First-principles data

Pb2Ge2SeSTe2 (Pm)
functional: PBEsol
electron band mass: 0.21 mₑ

CaGeTe2 (P4/mmm)
functional: WC
electron band mass: 0.11 mₑ

zinc-blende cadmium selenide (F-43m)
functional: LDA
electron band mass: 0.04 mₑ
experimental value: CdSe (F-43m): electron mass 0.119 m_e (film, doped, 10.5 nm, 4.2 K, cyclotron resonance)

In3GaAlAs5 (Cm)
functional: r2SCAN
electron band mass: 0.04 mₑ

B5N4P (I-4)
functional: GFN1-xTB (tight binding)
electron band mass: 0.75 mₑ

Li4Ag4SeS3 (Cm)
functional: PBEsol
electron band mass: 0.23 mₑ

AgBiSF2 (Cmcm)
functional: LDA
electron band mass: 0.46 mₑ

HgMg3STe3 (Amm2)
functional: r2SCAN
electron band mass: 0.15 mₑ